W4Mo in R-3m, +2% biaxial strain in the (0001) plane by PET-OMAD-S (machine-learned potential) (remark: without LO-TO splitting) -> highest phonon wavenumber at q = 0 (without LO–TO splitting) 231 cm^-1
Al6PAs5 in P3m1 by PET-OMat-S (machine-learned potential) (remark: without LO-TO splitting) -> highest phonon wavenumber at q = 0 (without LO–TO splitting) 431 cm^-1
bromargyrite (AgBr) by PET-MAD-S 1.6 (machine-learned potential) (remark: without LO-TO splitting) -> highest phonon wavenumber at q = 0 (without LO–TO splitting) 78 cm^-1 [observed: highest zone-centre phonon = 85 cm⁻¹ (25 K, far-infrared reflection)]
InAlPSb in P3m1 by PET-OMat-S (machine-learned potential) (remark: without LO-TO splitting) -> highest phonon wavenumber at q = 0 (without LO–TO splitting) 422 cm^-1
InHgO in P4/mmm by GGA-PBEsol (remark: without LO-TO splitting) -> highest phonon wavenumber at q = 0 (without LO–TO splitting) 228 cm^-1
Li2MnO2 in Immm by r²SCAN (remark: not the ground state; doubtful: the run may have ended in a false, metastable or unconverged electronic or spin state; without LO-TO splitting) -> highest phonon wavenumber at q = 0 (without LO–TO splitting) 630 cm^-1
ScAlN2 in P4/mmm by LDA (remark: without LO-TO splitting) -> highest phonon wavenumber at q = 0 (without LO–TO splitting) 647 cm^-1
Mg3S2Te in P3m1 by SevenNet-0 (machine-learned potential) (remark: without LO-TO splitting) -> highest phonon wavenumber at q = 0 (without LO–TO splitting) 346 cm^-1
CaPbZr2O6 in Pmm2 by LDA (remark: without LO-TO splitting) -> highest phonon wavenumber at q = 0 (without LO–TO splitting) 774 cm^-1
MoCoNiSi6 in I4mm by MACE-MPA-0 (machine-learned potential) (remark: without LO-TO splitting) -> highest phonon wavenumber at q = 0 (without LO–TO splitting) 393 cm^-1
Li2MgZnH6 in Fm-3m by PET-OMat-S (machine-learned potential) (remark: without LO-TO splitting) -> highest phonon wavenumber at q = 0 (without LO–TO splitting) 1693 cm^-1
B1 InAs by PBEsol+D3 (remark: without LO-TO splitting) -> highest phonon wavenumber at q = 0 (without LO–TO splitting) 130 cm^-1 [observed: InAs (F-43m): highest zone-centre phonon = 217 cm⁻¹ (at room temperature, by Raman scattering)]
KNbO2S in P4mm by GGA-PBE (remark: without LO-TO splitting) -> highest phonon wavenumber at q = 0 (without LO–TO splitting) 483 cm^-1
Ca3SiSe in Imma, -2% biaxial strain in the (001) plane by r²SCAN (remark: without LO-TO splitting) -> highest phonon wavenumber at q = 0 (without LO–TO splitting) 294 cm^-1
InBPSb in R3m by PBE+D3(BJ) (remark: without LO-TO splitting) -> highest phonon wavenumber at q = 0 (without LO–TO splitting) 685 cm^-1
HfZrTi2O8 in Cmm2, -1% uniaxial strain along [100] by r²SCAN (remark: without LO-TO splitting) -> highest phonon wavenumber at q = 0 (without LO–TO splitting) 814 cm^-1
delta-TiN, -0.75% biaxial strain in the (110) plane by GGA-PBE (remark: without LO-TO splitting) -> highest phonon wavenumber at q = 0 (without LO–TO splitting) 528 cm^-1
Ti2MnRu in P4/mmm by SevenNet-l3i5 (machine-learned potential) (remark: without LO-TO splitting) -> highest phonon wavenumber at q = 0 (without LO–TO splitting) 284 cm^-1
trigonal Se in P3221, +6.75% shear strain between [1-100] and [0001] by LDA (remark: without LO-TO splitting) -> highest phonon wavenumber at q = 0 (without LO–TO splitting) 205 cm^-1 [observed: unstrained Se (trigonal selenium, P3121): highest zone-centre phonon = 237 cm⁻¹ (single crystal, A1, Raman)]
BaFI in F-43m, at 4 GPa by SevenNet-0+D3(BJ) (machine-learned potential) (remark: without LO-TO splitting) -> highest phonon wavenumber at q = 0 (without LO–TO splitting) 145 cm^-1
AuCuSn8 in C222 by SevenNet-l3i5 (machine-learned potential) (remark: without LO-TO splitting) -> highest phonon wavenumber at q = 0 (without LO–TO splitting) 132 cm^-1
TaNbO4 in Cmmm by PET-OMat-S (machine-learned potential) (remark: without LO-TO splitting) -> highest phonon wavenumber at q = 0 (without LO–TO splitting) 666 cm^-1
zincblende InSb in F-43m, +3% biaxial strain in the (001) plane by r²SCAN (remark: without LO-TO splitting) -> highest phonon wavenumber at q = 0 (without LO–TO splitting) 168 cm^-1 [observed: unstrained InSb (zinc blende, F-43m): highest zone-centre phonon = 180 cm⁻¹ (Raman spectroscopy)]
NbSe2, 2D sheet by GGA-PBEsol (remark: without LO-TO splitting) -> highest phonon wavenumber at q = 0 (without LO–TO splitting) 295 cm^-1
BaSrHfPbO6 in Pmm2 by r²SCAN (remark: doubtful; without LO-TO splitting) -> highest phonon wavenumber at q = 0 (without LO–TO splitting) 767 cm^-1
Na2KSe3 in Amm2 by SevenNet-l3i5 (machine-learned potential) (remark: without LO-TO splitting) -> highest phonon wavenumber at q = 0 (without LO–TO splitting) 242 cm^-1
FePtCo6 in P4/mmm by MACE-MPA-0 (machine-learned potential) (remark: without LO-TO splitting) -> highest phonon wavenumber at q = 0 (without LO–TO splitting) 212 cm^-1
KLaZr2O6 in P4/mmm, on the lattice of KLaTi2O6 by GGA-PBE (remark: without LO-TO splitting) -> highest phonon wavenumber at q = 0 (without LO–TO splitting) 983 cm^-1
wurtzite CdSe in P63mc, -0.75% biaxial strain in the (0001) plane by GGA-PBE (remark: without LO-TO splitting) -> highest phonon wavenumber at q = 0 (without LO–TO splitting) 174 cm^-1
CuAlSiSe4 in I-4, +1.5% biaxial strain in the (001) plane by PET-OMat-S (machine-learned potential) (remark: without LO-TO splitting) -> highest phonon wavenumber at q = 0 (without LO–TO splitting) 396 cm^-1
3R-WS2 in R3m, -2.25% biaxial strain in the (0001) plane, other dimensions held by r2SCAN+D3(BJ) (remark: without LO-TO splitting) -> highest phonon wavenumber at q = 0 (without LO–TO splitting) 451 cm^-1 [observed: WS2 (P63/mmc): highest zone-centre phonon = 438 cm⁻¹ (at 300 K, by infrared reflectance, on a pressed pellet)]
BePbSSe in R3m by AM05 (remark: doubtful: it relaxed to a cell whose proportions differ from the given one's by over 8%; without LO-TO splitting) -> highest phonon wavenumber at q = 0 (without LO–TO splitting) 545 cm^-1